Computed values

Crystal	Symmetry	Case	Functional	Result	expt.
HfZrIr2Co2Cd2	P-4m2	on the lattice of HfZrIr2Co2In2	HSE06	density of states within about 0.2 eV of the Fermi level 0.134 states/eV per atom	-
CaCuCl6	R-3	-	r²SCAN	spin polarisation near the Fermi level 28.84 %; largest spin moment on one atom 0.562 μB	-
1T-VTe2	-	spins alternating (10-11) planes	rev-vdW-DF2	volume 24.7 Å³/atom	VTe2 (C2/m): volume 24.47 Å³/atom (diffraction)
Co2PtAl4	C2/m	R-3m order with 100% unlike pairs	EAM (force field)	volume 13.8 Å³/atom	-